{"compound": "Cd₃SSeTe", "space_group": "P3m1", "system": "biaxially strained by +3% in the (0001) plane", "method": "LDA (VWN)", "calculated band-gap energy [eV]": 0.00}
{"compound": "Li2TaNbO6", "space_group": "Amm2", "system": "-0.75% biaxial strain in the (100) plane", "method": "HSE06@PBE", "calculated band-gap energy [eV]": 5.38}
{"compound": "sodium bifluoride (NaHF₂)", "space_group": "R3̄m", "system": "uniaxial strain ∥ [0001]: -2.4%", "method": "DFT-PBEsol", "lowest optical-branch frequency at the BZ center (negative for an imaginary mode) [cm-1]": 155.3, "⟨ε_∞⟩": 1.723}
{"compound": "Hf4Si3Ge", "space_group": "P2/m", "method": "PET-OMat-S (machine-learned potential)", "remark": "without LO-TO splitting", "highest optical phonon frequency at Γ [cm-1]": 354}
{"compound": "NbReP", "space_group": "Pnma", "system": "constrained to the NbMnP lattice", "method": "DFT-PBE", "mean distance to the closest neighbouring atom [Å]": 2.394, "avg. NN distance at the Re site (12 neighbors) [Å]": 2.648}
{"compound": "SrZrNi₄P₄", "space_group": "C2/m", "method": "revPBE", "electronic density of states near the Fermi level (within about 0.2 eV) [states/eV per atom]": 0.329}
{"compound": "MnFePtNi", "space_group": "P4mm", "method": "DFT-PBEsol", "remark": "without LO-TO splitting", "highest optical phonon frequency at Γ [cm-1]": 266}
{"compound": "Ta₂W", "space_group": "Fmmm", "method": "DFT-PBEsol", "D_calc [g/cm^3]": 17.87, "mean distance to the closest neighbouring atom [Å]": 2.753, "a-axis length [Å]": 3.223, "unit cell dimension b [Å]": 4.614, "lattice parameter c [Å]": 13.64, "avg. NN distance at the Ta site (14 neighbors) [Å]": 2.995}
{"compound": "wolframite-type scandium tantalate", "system": "biaxially strained by +1.6% in the (100) plane", "method": "DFT-PBEsol", "ΔE vs. the undeformed cell [meV atom⁻¹]": 3.692, "average in-plane normal stress (+ tensile, − compressive) [GPa]": 3.491}
{"compound": "γ-tungsten trioxide", "system": "biaxially strained by -1% in the (001) plane", "method": "CHGNet 0.3.0 (machine-learned potential)", "remark": "doubtful", "volume per atom [Å^3/atom]": 14.3, "measured": "unstrained WO3 (P21/c): volume = 13.24 Å³/atom (diffraction)"}
{"compound": "In₄PAsSb₂", "space_group": "P3m1", "method": "DFT (LDA)", "enthalpy of formation [eV/atom]": -0.10}
{"compound": "TaTiSi₂", "space_group": "Pmmm", "system": "constrained to the ZrTiSi₂ lattice", "method": "DFT-r2SCAN", "electronic density of states near the Fermi level (within about 0.2 eV) [states/eV per atom]": 0.612, "average band velocity magnitude at E_F [10⁵ m/s]": 4.798}
{"compound": "lanthanum lutetium oxide (LaLuO₃)", "space_group": "P3m1", "method": "DFT-PBE", "enthalpy of formation [eV/atom]": -3.36}
{"compound": "NbSSe", "system": "sheet, uniaxial strain of -1.5% in the sheet plane, transverse to the shortest primitive vector", "method": "GFN1-xTB (tight binding)", "electronic density of states near the Fermi level (within about 0.2 eV) [states/eV per atom]": 1.524, "ΔE vs. the undeformed cell [meV atom⁻¹]": 0.789, "uniaxial stress (tension positive) [N/m]": -0.574}
{"compound": "Pd₂AuIn", "space_group": "Fm3̄m", "method": "DFT-r2SCAN", "electronic density of states near the Fermi level (within about 0.2 eV) [states/eV per atom]": 0.363, "average band velocity magnitude at E_F [10⁵ m/s]": 9.504}
{"compound": "SiO2", "space_group": "P6222", "system": "-0.5% uniaxial strain along [0001]", "method": "Vashishta (force field)", "lowest optical-branch frequency at the BZ center (negative for an imaginary mode) [cm-1]": -102.4}